First-principles data

Within r2SCAN meta-GGA, Cd2AgInS4 in Cm is found to have an atomic volume of 25 Å^3/atom. monoclinic Ba$_{2}$BiTaO$_{6}$ ((100) biaxial strain, ε = +1%) was studied in r2SCAN meta-GGA, where its atomic volume equals 16 Å^3/atom. In the lab, RbTaO3 (C2/m) shows a volume of 16.53 Å³/atom (diffraction). cubic rubidium tantalate in Pm-3m was studied in DFT-LDA, where its atomic volume equals 13 Å^3/atom. Within MACE-MPA-0 (machine-learned potential), tetragonal YNiAl$_{5}$ in P4/mmm is found to have an atomic volume of 17 Å^3/atom. trigonal HgZn$_{5}$S$_{3}$Se$_{3}$ in P3m1 was studied in DFT-LDA, where its atomic volume equals 21 Å^3/atom. monoclinic TiSn$_{3}$Se$_{8}$ in P2/m was studied in rVV10, where its atomic volume equals 26 Å^3/atom. Zn4Se2STe in I-42m was studied in DFT (PBEsol), where its atomic volume equals 23 Å^3/atom. Experimentally, ZnMoO4 (P-1) at ambient pressure has a volume of 14.27 Å³/atom (diffraction). Within DFT (PBEsol), tetragonal zinc molybdate in I4$_{1}$/a (at p = 8 GPa) is found to have an atomic volume of 10 Å^3/atom.